First-principles data

According to PET-OMat-S (machine-learned potential), Al3InP3Sb (#25) has a V/N of 24.3 Å³ per atom.
According to r²SCAN, hcp Al has an a of 2.824 Å, a unit cell dimension c of 4.641 Å, a mass density of 2.795 g/cm3, a mean distance to the closest neighbouring atom of 2.824 Å, a shortest center-to-vertex distance in the Al coordination polyhedron of 2.824 Å and a longest Al bond length in the first coordination shell of 2.836 Å. Experiment gives Al (fcc, Fm-3m) a density of 2.7 g/cm³.
According to HISS, Zr2N (Pnnm) has a V/N of 15.9 Å³ per atom.
At the r²SCAN level, NbMo4Si (Amm2) (+1% uniaxial strain along [001]) shows an a of 3.226 Å, a b of 4.319 Å, a unit cell dimension c of 13.31 Å, a mass density of 9.040 g/cm3, a mean distance to the closest neighbouring atom of 2.687 Å and a shortest center-to-vertex distance in the Si coordination polyhedron of 2.697 Å.
At the SOGGA level, CsNdS2 (P63/mmc) (at 3 GPa) shows a magnetic moment per atom of 0.75 μ_B/atom.
At the r²SCAN level, Au2BaO2Se2Sn (#5) shows a formation energy per atom of -1.06 eV atom⁻¹.
At the MACE-MPA-0+D3(BJ) (machine-learned potential) level, LiMgBO3 (P-1) shows a softest optical mode frequency at q = 0 (negative if unstable) of 168.5 cm-1.
At the r²SCAN level, TeZn (#216) (-1% biaxial strain in the (001) plane) shows a mass density of 5.662 g/cm3, a mean distance to the closest neighbouring atom of 2.639 Å, a shortest center-to-vertex distance in the Zn coordination polyhedron of 2.639 Å, a longest Zn bond length in the first coordination shell of 2.639 Å and a strain perpendicular to the (001) plane of 1.076 %. Experimentally, unstrained TeZn (zincblende, F-43m) has a density of 5.639 g/cm³.
According to HSE06, BrCl3KNa2Tl (#6) (+1.5% biaxial strain in the (001) plane) has a calculated direct gap Eg,dir of 4.737 eV, a strain energy per atom of 1.148 meV atom⁻¹ and a mean biaxial stress (tension positive) of 0.418 GPa.
According to HSE06, Au5Al (P-62m) has a calculated bandgap of 0.00 eV.
According to PBEsol, Ga2Al2B3As7 (I-4m2) has a calculated bandgap of 0.56 eV.
According to HSE06, Ag7Pd (#225) has a bulk elastic modulus of 96 GPa.
According to TASK, As2CsKO4 (#5) has an average electron effective mass of 1.42 m0.
According to r²SCAN, CSi7 (#115) (-0.8% biaxial strain in the (110) plane) has a DOS within ~0.2 eV of EF of 0.026 states/eV per atom, a strain energy per atom of 1.520 meV atom⁻¹ and a mean biaxial stress (tension positive) of -1.769 GPa.
According to r²SCAN, CdO5SiSn (#15) (at 8 GPa) has a V/N of 11.5 Å³ per atom.
At the PBEsol level, Ru5Ge (P2/m) (+2% uniaxial strain along [010]) (remark: doubtful: it relaxed to a cell whose proportions differ from the given one's by over 8%; without LO-TO splitting) shows an ω_max(Γ) of 246 cm-1.
At the PBEsol level, AgGeP (#160) (on the lattice of AgSiP) (remark: without LO-TO splitting) shows an ω_max(Γ) of 464 cm-1.
According to r²SCAN, Br6CsGeSb (#149) (remark: without LO-TO splitting) has an ω_max(Γ) of 189 cm-1.
At the PET-OMat-S (machine-learned potential) level, HgS4Zn3 (#215) shows a V/N of 21.7 Å³ per atom.
According to SG4, Cd2S3Te3Zn4 (#156) has an elastic constant C44 of 14.39 GPa, a Poisson's ratio from the Hill-averaged bulk and shear moduli of 0.351, a longitudinal wave speed cL in a polycrystal of 3.863 km s⁻¹, a transverse wave speed cT in a polycrystalline solid of 1.852 km s⁻¹ and an elastic Debye temperature θD of 211.3 K.
At the PBEsol level, PbCdSe2 (R3m) shows a formation energy per atom of -0.41 eV atom⁻¹.
According to r2SCAN+rVV10, O5Ta2 (#65) has a V/N of 13.7 Å³ per atom. Experiment gives O5Ta2 (Pmmm) a volume of 12.73 Å³/atom (diffraction).
According to PBEsol, CaAg3Zn2 (P6/mmm) has a basal-plane ρλ of 14.44 10⁻¹⁶ Ω m², a (ρλ)_c of 8.161 10⁻¹⁶ Ω m², a Poisson's ratio from the Hill-averaged bulk and shear moduli of 0.320, a longitudinal wave speed cL in a polycrystal of 4.183 km s⁻¹, a transverse wave speed cT in a polycrystalline solid of 2.151 km s⁻¹ and an elastic Debye temperature θD of 269.0 K.
At the LDA level, La2O6SrTi (#148) (remark: doubtful) shows an average electron effective mass of 1.80 m0.